orthorhombic FeTi₃N (110) (space group Cmcm, No. 63) (11.4 Å thick film) was studied in HSE06, where its workfunction equals 3.00 eV. CaCu2Al (space group R-3m) was studied in PBEsol, where its stiffness matrix element C13 equals 20.04 GPa, its stiffness matrix element C33 equals 80.22 GPa, its stiffness matrix element C44 equals 18.37 GPa, its polycrystalline Poisson's ratio ν (Hill average) equals 0.262, its polycrystalline P-wave velocity equals 5.002 km/s and its polycrystalline transverse sound velocity equals 2.843 km/s. The (100) surface of monoclinic PbO₂ (lead dioxide) (space group C2/m, No. 12) (7.8 Å thick film) was studied in TM, where its electron affinity χ equals 6.88 eV. orthorhombic Co₁₀MoCrW₂Ti₂ (space group Imm2, No. 44) was studied in SevenNet-l3i5 (machine-learned potential), where its polycrystalline transverse sound velocity equals 2.158 km/s and its θD from the mean sound velocity equals 317.3 K. orthorhombic NiCo₆Ti₅ (space group Immm, No. 71) was studied in vdW-DF3-opt1, where its density of states within about 0.4 eV of the Fermi energy equals 0.812 states/eV per atom. Within r2SCAN, Pt substituting for Ir in CaIr2Ge2 (space group I4/mmm) (1 in 10) is found to have a density of states within about 0.4 eV of the Fermi energy of 0.278 states/eV per atom. Within HSE06, tetragonal Cs₂PoCl₂Br₄ (space group I4/mmm, No. 139) is found to have a unit-cell parameter a of 7.907 angstrom and a unit-cell parameter c of 11.17 angstrom. Within HSE06, a (010) film of MnIr5 (about 11 Å thick, with Pt for the outermost Ir) is found to have a density of states within about 0.2 eV of the Fermi energy of 0.486 states/eV per atom, an electron spin polarization in an energy window around EF of 12.14 % and a maximum local spin moment of 4.076 μB. A neutral La interstitial in La8SiSb5 (space group I-4) (28-atom cell) was studied in r2SCAN, where its maximum atomic displacement in the host lattice equals 0.268 angstrom. A neutral vacant tin site in cubic Sn₂Ca₆O (space group Fm-3m, No. 225) (periodic cell with 36 atoms) was studied in vdW-DF (remark: doubtful: a missing or small moment may come from starting with too little spin, or none), where its net spin magnetization integrated over the cell equals 0.000 μB and its maximum local spin moment equals 0.000 μB. As substituting for S (4-fold site) in Sc2MnS4 (space group C2/m) (1 in 16) was studied in LDA, where its theoretical HOMO-LUMO gap equals 0.000 eV. Within EV93, rhombohedral GaIn₂P₃ (space group R3, No. 146) is found to have a theoretical widest gap in the density of states around EF of 1.227 eV and a theoretical HOMO-LUMO gap of 1.227 eV. Within HSE06, trigonal Cu₂AgRu (11-20) (space group P3m1, No. 156) (4.0 Å thick film) (remark: doubtful: it includes the strain energy of another functional's geometry) is found to have a surface energy of 1.41 J/m². Within PBEsol, rhombohedral PtSrO₃ (10-11) (space group R-3, No. 148) (9.2 Å thick film) is found to have an ionization potential (IP) of 5.00 eV. monoclinic ZnMg₃Ca (010) (space group P2₁/m, No. 11) (4.3 Å thick film) was studied in BEEF-vdW (remark: doubtful), where its density of states within about 0.2 eV of the Fermi energy equals 0.749 states/eV per atom. Within r2SCAN, the (100) surface of CsCo2P2 (space group I4/mmm) (5.5 Å film) is found to have a surface energy of 1.11 J/m². tetragonal Hg₂AgBSe₄ (space group I-4, No. 82) was studied in PBEsol, where its stiffness matrix element C44 equals 23.94 GPa, its polycrystalline Poisson's ratio ν (Hill average) equals 0.368, its polycrystalline P-wave velocity equals 3.462 km/s, its polycrystalline transverse sound velocity equals 1.584 km/s and its θD from the mean sound velocity equals 185.3 K. Within r2SCAN+D3(BJ), Ta substituting for In in zinc-blende InSb (space group F-43m) (1 in 16) (remark: doubtful) is found to have a ΔE_sub of 2.57 eV. Neutral tellurium on the tin site (site 1 of 2) in orthorhombic Sn₃PbTe₄ (space group Cmmm, No. 65) (32 atoms per supercell, pure elements as reference) was studied in PBEsol, where its formation energy equals 1.56 eV. Within GW (G0W0@r2SCAN), chalcopyrite CuBS₂ is found to have a theoretical widest gap in the density of states around EF of 2.432 eV and a theoretical HOMO-LUMO gap of 2.432 eV. As measured, CuBS2 (I-42d) has a band gap of 3.61 eV (powder, UV-Vis diffuse reflectance). The (101) surface of Ti5NiGa4 (space group P4/mmm) (11.0 Å film) was studied in optB88-vdW, where its density of states within about 0.2 eV of the Fermi energy equals 0.885 states/eV per atom, its electron spin polarization in an energy window around EF equals 3.79 % and its maximum local spin moment equals 0.976 μB. Rubidium-site barium in orthorhombic RbTe (space group Pbam, No. 55) (on 1 of 16 sublattice sites) was studied in r2SCAN+D4, where its ΔE_sub equals -0.76 eV. A nanosheet of monoclinic BiSnSbTe₄ (space group P2/m, No. 10) (layer number N = 1) was studied in SG4 (remark: doubtful), where its hole eff. mass (directional harmonic avg.) equals 0.389 m_0. orthorhombic Ru₅Nb (100) (space group Cmmm, No. 65) (5.7 Å thick film) was studied in vdW-DF3-opt1, where its workfunction equals 4.95 eV. orthorhombic IrF₄ (iridium tetrafluoride) (space group Fdd2, No. 43) was studied in OFR2, where its net magnetization equals 0.20 μ_B/atom. Within HSE06, rhombohedral Mo₃V₃Si₂ (10-10) (space group R32, No. 155) (9.7 Å thick film) is found to have a density of states within about 0.2 eV of the Fermi energy of 0.504 states/eV per atom. cubic SrBaSi (110) (space group F-43m, No. 216) (10.9 Å thick film) was studied in HSE06, where its theoretical Eg^dir equals 0.614 eV. YPd2Ge2 (space group I4/mmm) was studied in r2SCAN, where its density of states within about 0.2 eV of the Fermi energy equals 0.477 states/eV per atom. Within PBEsol, tetragonal Ir₅Mo₄V (101) (space group P4/mmm, No. 123) (10.8 Å thick film) is found to have a surface energy of 3.35 J/m². Mn substituting for Ti (site 2 of 3) in Ti5Ru6Zn (space group C2/m) (1 in 10) was studied in HSE06 (remark: doubtful: it includes the strain energy of another functional's geometry), where its ΔE_sub equals 2.15 eV. Within PBEsol+U, P substituting for O (site 2 of 2) in CaNi4O8 (space group R-3m) (12.5% P) (remark: doubtful: the cells may differ in a second way, such as a distortion that only some of them made, so their differences needn't come from the stated change) is found to have a maximum local spin moment of 0.851 μB. Within HSE06, nitrogen-site selenium in orthorhombic AgCNS (space group Pnnm, No. 58) (on 1 of 8 sublattice sites) is found to have a unit-cell parameter a of 7.376 angstrom, a unit-cell parameter b of 11.75 angstrom, a unit-cell parameter c of 4.224 angstrom, a mean dopant–nearest-neighbour distance of 1.753 angstrom and a per-atom volume change ΔV/V0 of 3.866 %.